Computed values

With r²SCAN+rVV10, we obtain for a sheet of 1T-HfS2 (P-3m1) (4 layers) an ionization potential of 6.67 eV.
With DFT-PBE, we obtain for a (100)-oriented InCu3O2 surface (P2) (slab thickness = 4.6 Å) an ionization potential of 4.42 eV.
With DFT-PBE, we obtain for the (11-20) surface of zinc silicon nitride (ZnSiN2) (R3m) (slab thickness = 6.1 Å) an ionization potential of 5.61 eV.
With DFT (LDA), we obtain for the (11-20) surface of GaAlNP (P3m1) (3.5 Å film) an ionization potential of 5.85 eV.
With DFT (LDA), we obtain for the (110) surface of zinc-blende SiGe (F-43m) (4.0 Å film, hydrogen-capped) an ionization potential of 5.06 eV.
With rev-vdW-DF2, we obtain for a two-dimensional (2D) nanosheet of α-germanium selenide (Pnma) (2 layers thick) an ionization potential of 4.72 eV. Experiment gives GeSe (orthorhombic (GeS-type, Pnma)) an ionisation energy of 5.47 eV (photoemission).
Calculations on a (110)-oriented rock-salt barium sulfide surface (Fm-3m) (slab thickness = 9.1 Å) with DFT-HSE06 yield an ionization potential of 4.52 eV. Experiment gives BaS (cubic, Fm-3m) an ionisation energy of 4.9 eV (298 K, photoelectric threshold).
With PBE0@PBE, we obtain for the (110) surface of cesium hexafluorogermanate (Cs2GeF6) (Fm-3m) (slab thickness = 6.5 Å) an ionization potential of 10.21 eV.
With DFT (LDA), we obtain for a (010)-oriented Ga2InP2As surface (Imm2) (slab thickness = 12.0 Å) an ionization potential of 5.14 eV.
With DFT-PBE, we obtain for a (10-10)-oriented wurtzite zinc sulfide surface (slab thickness = 13.1 Å) an ionization potential of 5.96 eV. Experimentally, ZnS (phase not stated) has an ionisation energy of 7.6 eV.
Calculations on the (11-20) surface of Na2Li2TeSe (R3m) (4.7 Å film) with DFT-PBE yield an ionization potential of 4.16 eV.
With optB88-vdW, we obtain for the (11-20) surface of cadmium tin arsenide (CdSnAs2) (R-3m) (slab thickness = 4.0 Å) an ionization potential of 5.33 eV.